Calculated properties

crystal  space group  case  functional  remark  result  experimental value
C2SiW  #160  point defect Sb_Si, substitution level 1/7  DFT (LDA)  -  DOS within ~0.4 eV of EF 0.434 states/eV per atom  -
MoN  #194  neutral point defect O_i, supercell of 32 atoms  DFT (LDA)  -  DOS within ~0.4 eV of EF 0.414 states/eV per atom  -
GaIn6Sb7  #160  neutral point defect In_Sb (site 5 of 7), supercell of 42 atoms  DFT (LDA)  -  DOS within ~0.4 eV of EF 0.159 states/eV per atom  -
normal spinel Al2NiO4  -  -  RPBE  doubtful  DOS within ~0.4 eV of EF 0.416 states/eV per atom; electron spin polarization in an energy window around EF -99.99 %  -
CrMo7N8  #8  point defect O_N (site 5 of 6), substitution level 1/16  DFT-PBE  -  DOS within ~0.4 eV of EF 0.420 states/eV per atom; electron spin polarization in an energy window around EF 0.01 %; cell spin magnetic moment 0.424 μ_B; largest on-site spin moment 0.611 μ_B  -
FeSb3  Im-3  Sn substituting for Sb, 1 in 24  DFT-PBEsol  -  DOS within ~0.4 eV of EF 0.735 states/eV per atom; electron spin polarization in an energy window around EF -49.40 %; cell spin magnetic moment 6.142 μ_B; largest on-site spin moment 0.865 μ_B  -
hcp Cd (10-10) surface  -  5.1 Å thick film  PBE+D3  -  DOS within ~0.4 eV of EF 0.416 states/eV per atom  -
SnReS4  P-6m2  -  PBE+D3(BJ)  -  DOS within ~0.4 eV of EF 0.343 states/eV per atom  -
MoNbS4  #187  neutral point defect Va_S (next to 3 Nb), supercell of 24 atoms  r²SCAN+rVV10  -  DOS within ~0.4 eV of EF 0.229 states/eV per atom  -
face-centered cubic Pt  -  neutral point defect Va_Pt, supercell of 27 atoms  DFT-PBEsol  -  DOS within ~0.4 eV of EF 1.445 states/eV per atom  -
LiZn  #123  neutral point defect Va_Li, supercell of 32 atoms  revPBE  -  DOS within ~0.4 eV of EF 0.313 states/eV per atom  -
GePd3Si3Ti  #6  -  DFT-r2SCAN  -  DOS within ~0.4 eV of EF 0.448 states/eV per atom  -
Ge7C  P3m1  neutral Ge vacancy (site 3 of 7), 32-atom cell  DFT (LDA)  -  DOS within ~0.4 eV of EF 0.241 states/eV per atom  -
CdI2-type FeI2  -  -  r²SCAN+rVV10  -  DOS within ~0.4 eV of EF 0.740 states/eV per atom; largest on-site spin moment 3.495 μ_B  ordered moment 3.7 μB (for Fe)
NbWC2  P4/mmm  -  DFT-PBEsol  -  DOS within ~0.4 eV of EF 0.420 states/eV per atom; energy relative to the composition-weighted average of NbC and WC in their Fm-3m forms -19.61 meV per atom  -
tetragonal Si2W  -  with -1.2% equibiaxial strain applied parallel to (001)  TPSS  -  DOS within ~0.4 eV of EF 0.136 states/eV per atom  -